How well do first-principles methods describe orthorhombic bixbyite Mn2O3?

Volume. Measurements give 10.44 Å³/atom (diffraction) and 10.43 Å³/atom (diffraction). Calculations give 10.86 Å³/atom with revPBE, 10.53 Å³/atom with revTPSS, 10.69 Å³/atom with B3LYP, 10.6 Å³/atom with PBE, 11.25 Å³/atom with vdW-DF2, 10.01 Å³/atom with PBEsol, 11.11 Å³/atom with PBE+U, 10.61 Å³/atom with r2SCAN+U, 10.42 Å³/atom with PBE0, 9.55 Å³/atom with LDA, 10.37 Å³/atom with r2SCANh, 10.4 Å³/atom with r2SCAN, 10.42 Å³/atom with HSE06 and 10.84 Å³/atom with BEEF-vdW.